First-principles data

DFT (PBEsol) run on SD-Li2PNO2, (010) in-plane biaxial strain of +1% finished: maximum first-shell P–neighbour separation r_max = 1.642 Å, strain component in the direction normal to (010) = -0.537 %
DFT (LDA) run on Pb3CdS4 (space group R-3m), (0001) in-plane biaxial strain of +1% finished: mh* (harmonic average over directions) = 0.230 m₀, strain energy per atom = 1.417 meV per atom, average in-plane normal stress (+ tensile, − compressive) = 0.970 GPa
DFT (PBE) run on InAlPAs (space group Pmm2), +3% biaxial strain in the (001) plane finished: lattice parameter along the a axis = 4.229 Å, unit-cell parameter b = 4.258 Å, cell length c = 5.657 Å, mass per unit volume = 4.038 g/cm³, average nearest-neighbor distance ⟨dNN⟩ = 2.502 Å, shortest center-to-vertex distance in the As coordination polyhedron = 2.511 Å
DFT (PBE) run on CsW2N6 (space group Fd-3m), external pressure of 7.5 GPa finished: V/N = 15.9 Å3/atom
HSE06@PBE run on In4AlPAs4 (space group Cm), (010) in-plane biaxial strain of -3%, no out-of-plane cell relaxation finished: computed direct band gap = 1.139 eV
PET-MAD-S 1.6 (machine-learned potential) run on ordered AlP0.25As0.75 (space group Amm2) finished: V/N = 22.3 Å3/atom
DFT (PBEsol) run on InCuGa2O4 (space group P-6m2), (10-10) in-plane biaxial strain of +1.6%, no out-of-plane cell relaxation finished: strain energy per atom = 6.932 meV per atom, average in-plane normal stress (+ tensile, − compressive) = 5.991 GPa
DFT (PBEsol) run on Sr2MgGe2O7 (space group P-421m), uniaxial [001] strain of +1% finished: V/N = 14.8 Å3/atom
SCAN run on fcc Au finished: V/N = 17.4 Å3/atom; vs measured: volume = 16.96 Å³/atom (diffraction)
DFT (PBEsol) run on Mg2GaAl3O8 (space group Cm), uniaxial [010] strain of -1.2% finished: effective mass of electrons = 0.33 m₀
DFT (PBEsol) run on Ti4AlSiC2 (space group Pm), at 10 GPa finished: DOS within ~0.2 eV of EF = 0.409 states/eV per atom
DFT (LDA) run on InB3Al2N6 (space group Cm) (remark: doubtful) finished: mh* (harmonic average over directions) = 1.022 m₀